Computed values

Calculations on the (10-2) surface of δ-Y2S3 (P21/m) (ending in S over S and 2 S, from the bulk band edges) with HSE06 yield an ionization energy of 6.83 eV.

Calculations on the (010) surface of Cd2ZnTe3 (Cc) (ending in CdZnTe2 over Te, from the bulk band edges) with HSE06 yield an ionization energy of 5.71 eV.

Calculations on In7AlP8(110) (F-43m) (In3AlP4 termination above P, from the bulk band edges) with r2SCAN+rVV10 yield an ionization energy of 5.50 eV.

With HSE06, we obtain for BaLa2PtO5(100) (P4/mbm) (La termination above 2 O, from the bulk band edges) an ionization energy of 3.87 eV.

With r2SCAN, we obtain for AgCuIn2S4(101) (I-4) (Ag termination above S, from the bulk band edges) an ionization energy of 5.34 eV.

Calculations on Ge7Si9(10-4) (P1) (Ge4Si4 termination above Ge3Si5, from the bulk band edges) with HSE06 yield an ionization energy of 5.02 eV.

With r2SCAN, we obtain for Ba2Y3Si2O8F5(100) (Pba2) (F termination above O, from the bulk band edges) an ionization energy of 6.74 eV.

With HSE06, we obtain for the (100) surface of C12H10Dy2O16 (P-1) (ending in H over H, HO (out of DyCHO3), O (out of HO), H (out of HO), O, DyCO2 (out of DyCHO3), H and 2 C, from the bulk band edges) (remark: 4f levels left out) an ionization energy of 6.53 eV.

With HSE06, we obtain for the (111) surface of PbSe2 (C2/m) (ending in Se over Se and Pb, from the bulk band edges) an ionization energy of 5.15 eV.

With r2SCAN+U, we obtain for the (100) surface of TmFeO3 (Pnma) (ending in 2 O over Tm, from the bulk band edges) (remark: 4f levels left out) an ionization energy of 6.29 eV.

With r2SCAN, we obtain for HfSi2O6(110) (C2/c) (O termination above HfO, from the bulk band edges) an ionization energy of 7.48 eV.

With HSE06, we obtain for the (111) surface of BiInO3 (C2/c) (ending in half a plane of O over Bi, from the bulk band edges) an ionization energy of 6.48 eV.

Calculations on Sb2Se3(100) (P21/m) (Se termination above SbSe, from the bulk band edges) with HSE06 yield an ionization energy of 5.03 eV. Experiment gives Sb2Se3 (orthorhombic, Pbnm setting, Pnma) an ionisation energy of 5.13 eV ((100) face, XPS valence band edge and secondary electron cut-off).

With r2SCAN+U, we obtain for NiV2Te2O10(101) (P-1) (half a layer of Te termination above O, from the bulk band edges) an ionization energy of 6.91 eV.

Calculations on Cu2CdGeSe3S(001) (Cm) (half a layer of Cu termination above SeS, from the bulk band edges) with HSE06 yield an ionization energy of 5.45 eV.

With r2SCAN+rVV10, we obtain for K2Hg3Ge2S8(10-1) (C2) (2 S termination above 2 S and Ge, from the bulk band edges) an ionization energy of 5.75 eV.

With HSE06, we obtain for TeSe5(20-1) (C2) (half a layer of Te termination above Se, from the bulk band edges) an ionization energy of 5.27 eV.

With HSE06, we obtain for Mg6Sn2Ge(001) (Immm) (half a layer of Mg2Ge termination above Mg2Sn, from the bulk band edges) an ionization energy of 3.64 eV.

Calculations on Sr3(BO3)P(0001) (P63/mmc) (half a layer of P termination above Sr, from the bulk band edges) with HSE06 yield an ionization energy of 5.68 eV.

Calculations on the (001) surface of CsI4 (P21/c) (ending in CsI over I, from the bulk band edges) with HSE06 yield an ionization energy of 5.84 eV.

With r2SCAN+rVV10, we obtain for C24H24Cl6Cu2N4O8(001) (P-1) (H (out of CuO2H3) termination above C, N, H (out of CH), CCl, half a layer of H and N, from the bulk band edges) an ionization energy of 5.20 eV.

Calculations on BaSnO2(100) (P21/c) (O termination above Sn and O, from the bulk band edges) with HSE06 yield an ionization energy of 5.57 eV.

With r2SCAN, we obtain for the (101) surface of BiPO4 (P21/m) (ending in O over O and BiP, from the bulk band edges) an ionization energy of 7.69 eV.

Calculations on Pb5Zr2Ti3O15(100) (Pmm2) (Pb5O5 termination above Zr2Ti3O10, from the bulk band edges) with r2SCAN yield an ionization energy of 4.97 eV.